With PBE, we obtain for ordered CdS0.5Se0.5 (P3m1, no. 156) a lattice constant a of 4.291 Å, a lattice constant c of 7.007 Å, a density of 4.992 g/cm³ and a mean distance to the nearest neighbour of 2.600 Å. Calculations on ordered HgS0.5Se0.5 (P-4m2, no. 115) (+1% biaxial strain parallel to (001), zero out-of-plane strain) with Stillinger-Weber (force field) yield a lowest optical phonon at the zone centre (negative if imaginary) of 69.79 cm⁻¹. Calculations on ordered GaSb0.25As0.75 (P-43m, no. 215) (constrained to the In4SbAs3 lattice) with PBEsol0 (remark: doubtful: the run may have ended in a false, metastable or unconverged electronic or spin state) yield a calculated band gap of 0.00 eV. Experimentally, GaSb0.25As0.75 (alloy, F-43m) has a band gap of 1.08 eV (film, 300 K, photoemission). With LDA, we obtain for ZrNi6Si6 (P6/mmm) (+0.75% uniaxial strain along [0001]) a density of states within about 0.4 eV of the Fermi level of 0.575 states/eV per atom. Calculations on Cd1 Mg1 O6 Sn2 (R3, no. 146) with PW91 (remark: doubtful: it includes the strain energy of another functional's geometry) yield a formation energy of -1.78 eV per atom. With PET-OMAD-S (machine-learned potential), we obtain for Hf1 Nb1 O8 Si2 (P2, no. 3) (under uniaxial strain of -1.2% in the [100] direction) a volume of 10.7 Å³ per atom. With PBEsol, we obtain for As2 Se3 V3 (P-62m, no. 189) a density of states within about 0.2 eV of the Fermi level of 0.758 states/eV per atom, a spin polarisation near the Fermi level of 40.64 % and a largest spin moment on one atom of 0.976 μB. Calculations on Fe6 Ga6 Mg1 (P6/mmm, no. 191) with MACE-MPA-0 (machine-learned potential) yield a volume of 14.1 Å³ per atom. Calculations on ε-iron monosilicide (+1% (111) biaxial strain) with PBEsol yield an energy relative to the unstrained cell of 3.223 meV/atom and a mean in-plane stress, positive in tension of 4.876 GPa. With PBEsol, we obtain for Bi1 Na3 O4 (Cmmm, no. 65) (-2.4% biaxial strain parallel to (001), zero out-of-plane strain) (remark: without LO-TO splitting) a highest zone-center phonon of 568 cm⁻¹. With MACE-MPA-0+D3(BJ) (machine-learned potential), we obtain for Sc2InAl2N5 (I4/mmm) (+1% uniaxial strain along [001]) an energy relative to the unstrained cell of 1.028 meV/atom and a uniaxial stress, positive in tension of 3.020 GPa. Calculations on O4 Sc2 Zn1 (Fd-3m, no. 227) with LDA (remark: doubtful: it includes the strain energy of another functional's geometry) yield a formation energy of -3.23 eV per atom. Calculations on Co3 Pt2 Re3 (P-6m2, no. 187) with PBEsol yield a lattice constant a of 5.383 Å, a lattice constant c of 4.180 Å, a density of 17.82 g/cm³, a mean distance to the nearest neighbour of 2.577 Å, a shortest distance from Pt to its first shell of neighbours of 2.615 Å and a longest distance from Pt to its first shell of neighbours of 2.693 Å. Calculations on goethite (HFeO2) (Pnma) (+1% uniaxial strain along [100]) with MACE-MPA-0 (machine-learned potential) yield an energy relative to the unstrained cell of 0.502 meV/atom and a uniaxial stress, positive in tension of 1.761 GPa. With LDA, we obtain for ordered Ge0.125Si0.875 (R3m, no. 160) (+1% (0001) biaxial strain) a hole mass (harmonic mean over directions) of 0.210 m_e, an energy relative to the unstrained cell of 2.841 meV/atom and a mean in-plane stress, positive in tension of 2.179 GPa. Calculations on ordered WS1.75Se0.25 (P3m1, no. 156) with HSE06@PBE yield a calculated band gap of 1.21 eV. Calculations on manganese phosphorus triselenide (MnPSe3) (R-3, no. 148) (under +4.5% shear between [11-20] and [1-100]) with LDA (remark: doubtful) yield a hole mass (harmonic mean over directions) of 1.017 m_e. Calculations on Si1 Yb1 (Cmcm, no. 63) with PBEsol (remark: doubtful: two programs disagree under PBEsol) yield a density of states within about 0.2 eV of the Fermi level of 0.409 states/eV per atom and a mean Fermi velocity of 3.783 10⁵ m/s. Calculations on In4TeSeS2 (R3m) (+2.25% shear strain between [1-100] and [0001]) with PBE+D3(BJ) yield an energy relative to the unstrained cell of 0.478 meV/atom and a shear stress of 0.229 GPa. Calculations on Ge2 O6 Sc1 Ta1 (Fm-3m, no. 225) with vdW-DF-C09 yield a volume of 12.8 Å³ per atom. Calculations on α-germanium telluride (R3m, no. 160) with PET-OMAD-S (machine-learned potential) yield an elastic constant C44 of 41.29 GPa, a Poisson's ratio (Hill average) of 0.220, a longitudinal speed of sound in a polycrystal of 3.471 km/s, a transverse speed of sound in a polycrystal of 2.079 km/s and an elastic Debye temperature of 230.8 K. When it is measured, the Poisson's ratio is 0.27 (resonant ultrasound spectroscopy at room temperature), the longitudinal speed of sound is 3.3 km/s (polycrystal, resonant ultrasound spectroscopy), the transverse speed of sound is 1.959 km/s (rhombohedral, ceramic, 300 K, ultrasonic flaw detector) and the Debye temperature is 166 K (calorimetric, from liquid-helium-range heat capacity). With r²SCAN, we obtain for C1 Mg3 Te1 (Pm-3m, no. 221) (+2.4% (001) biaxial strain) a calculated band gap of 1.02 eV. Calculations on B2AsSb (P-4m2) (+1% biaxial strain in the (001) plane) with LDA (remark: without LO-TO splitting) yield a highest zone-center phonon of 672 cm⁻¹. With rev-vdW-DF2, we obtain for niobium (Nb) a bulk modulus of 174 GPa. In experiments on Nb (Im-3m), the bulk modulus is 170.7 GPa (298 K, ultrasonic pulse superposition).